KZn4P3 in R-3m, copper-for-zinc substitution (4-fold site), 1/16 substitution / r2SCAN meta-GGA / calculated max. energy gap near EF 0.740 eV / calculated energy gap between occupied and unoccupied states 0.000 eV
Ba3InS4Cl in I4/mcm, neutral Cl-on-S antisite, 36-atom cell / HSE06 hybrid DFT / calculated max. energy gap near EF 2.272 eV / calculated energy gap between occupied and unoccupied states 1.092 eV / M_tot per cell 1 μB / largest on-site spin moment 0.202 μB
wolframite-type NiMoO4 in P2/c, lithium-for-nickel substitution, 12.5% Li-doped / r2SCAN meta-GGA (remark: not the ground state) / calculated max. energy gap near EF 1.327 eV / calculated energy gap between occupied and unoccupied states 0.000 eV; vs experiment: undoped NiMoO4 (P2/c): band gap 1.7 eV (polycrystal, 295 K, optical reflectance edge)
In3Ga2N5 in Cm, neutral In vacancy (site 3 of 3), 30-atom cell / HSE06 hybrid DFT / calculated max. energy gap near EF 0.273 eV / calculated energy gap between occupied and unoccupied states 0.273 eV / M_tot per cell 3 μB / largest on-site spin moment 0.554 μB
Zn6S4SeTe in Cm, neutral sulfur vacancy (site 3 of 4), 36-atom simulation cell / HSE06 hybrid DFT / calculated max. energy gap near EF 1.902 eV / calculated energy gap between occupied and unoccupied states 1.902 eV
In2Ga3Al2N7 in Cm / mBJ / calculated max. energy gap near EF 2.171 eV / calculated energy gap between occupied and unoccupied states 2.171 eV
AlBNP in Pmc21, gallium-for-boron substitution, 1/8 substitution / DFT-LDA / calculated max. energy gap near EF 0.923 eV / calculated energy gap between occupied and unoccupied states 0.923 eV
Cs3KAg2Sb2 in Pm / DD-PBE0 / calculated max. energy gap near EF 1.883 eV / calculated energy gap between occupied and unoccupied states 1.883 eV
SrCaS2O8 in P-3m1, nitrogen-for-oxygen substitution (1-fold site), 1/24 substitution / HSE06 hybrid DFT / calculated max. energy gap near EF 3.952 eV / calculated energy gap between occupied and unoccupied states 1.966 eV / M_tot per cell 1 μB / largest on-site spin moment 0.542 μB
NbVO5 in Pnma, Br substituting for O (site 3 of 4), 1 in 20 / HSE06 hybrid DFT (remark: doubtful: a hybrid seldom loses a moment, so this one has probably kept a false state from its start) / calculated max. energy gap near EF 3.105 eV / calculated energy gap between occupied and unoccupied states 0.000 eV / M_tot per cell 0.000 μB / largest on-site spin moment 0.075 μB
Mg2ZnSn5O8 in Pmm2, lithium-for-magnesium substitution (site 2 of 2), 1/4 substitution / vdW-DF2 / calculated max. energy gap near EF 1.260 eV / calculated energy gap between occupied and unoccupied states 0.000 eV
Mg2NiO4 in Imma, Cu substituting for Ni, 1 in 4 / DD-r²SCANH / calculated max. energy gap near EF 1.456 eV / calculated energy gap between occupied and unoccupied states 1.456 eV / M_tot per cell 1 μB / largest on-site spin moment 0.568 μB
MgTe in R3m / AM05 / calculated max. energy gap near EF 2.439 eV / calculated energy gap between occupied and unoccupied states 2.439 eV; vs experiment: MgTe (phase not stated): band gap 3.5 eV (approximate value)
stannite Cu2HgGeS4 in I-42m, manganese-for-copper substitution, 1/8 substitution / HSE06 hybrid DFT (remark: doubtful: the moment doesn't fit the electron count, so bands are partly filled on this k-mesh) / calculated max. energy gap near EF 0.900 eV / calculated energy gap between occupied and unoccupied states 0.000 eV / M_tot per cell 4.998 μB / largest on-site spin moment 4.416 μB; vs experiment: undoped Cu2HgGeS4 (high-temperature orthorhombic, Pmn21): band gap 1.6 eV
AgInGeO4 in I-4, neutral Ag-on-Ge antisite, 28-atom cell / DFT (PBEsol) (remark: doubtful) / calculated max. energy gap near EF 0.212 eV
Sb2Se2Te in R-3m, Ga substituting for Sb, 1 in 26 / HSE06+D3(BJ) / calculated max. energy gap near EF 0.685 eV / calculated energy gap between occupied and unoccupied states 0.685 eV
ordered Mg0.5Hg0.5Se in P21/m, lithium-for-mercury substitution, 12.5% Li-doped / HSE06 hybrid DFT / calculated max. energy gap near EF 1.120 eV / calculated energy gap between occupied and unoccupied states 0.000 eV
HgZn2Te3 in Cm / r2SCAN meta-GGA / calculated max. energy gap near EF 0.870 eV / calculated energy gap between occupied and unoccupied states 0.870 eV
CuAsO4 in C2/c, neutral copper vacancy, 36-atom simulation cell / HSE06 hybrid DFT / calculated max. energy gap near EF 1.116 eV / calculated energy gap between occupied and unoccupied states 0.900 eV / M_tot per cell 3 μB / largest on-site spin moment 0.672 μB
cubic RbMgCl3, antimony-for-magnesium substitution, 1/7 substitution / HSE06 hybrid DFT (remark: doubtful: the run may have ended in a false, metastable or unconverged electronic or spin state) / calculated max. energy gap near EF 3.792 eV / calculated energy gap between occupied and unoccupied states 0.000 eV / largest on-site spin moment 0.449 μB
Mg2SiO4 in Cmc21, bismuth-for-magnesium substitution (4-fold site), 1/20 substitution / DFT (PBEsol) / calculated max. energy gap near EF 2.596 eV / calculated energy gap between occupied and unoccupied states 0.750 eV; vs experiment: undoped Mg2SiO4 (forsterite, Pnma): band gap 7.8 eV
Pb3O4 in Pbam, bromine-for-lead substitution (site 2 of 2), 1/12 substitution / HSE06 hybrid DFT / calculated max. energy gap near EF 0.737 eV / calculated energy gap between occupied and unoccupied states 0.550 eV / M_tot per cell 1 μB / largest on-site spin moment 0.207 μB; vs experiment: undoped Pb3O4 (P42/mbc): band gap 2.1 eV (diffuse reflectance spectroscopy)
kaliochalcite (KH3Cu2S2O10), neutral oxygen vacancy (site 3 of 4), 36-atom simulation cell / r2SCAN meta-GGA / calculated max. energy gap near EF 3.141 eV / calculated energy gap between occupied and unoccupied states 0.898 eV
Ag2BiO3 in Pnn2 / GW (G0W0 from PBE) (remark: doubtful) / calculated max. energy gap near EF 1.118 eV; vs experiment: band gap 1.25 eV (orthorhombic Pnn2, ceramic, spectroscopic ellipsometry)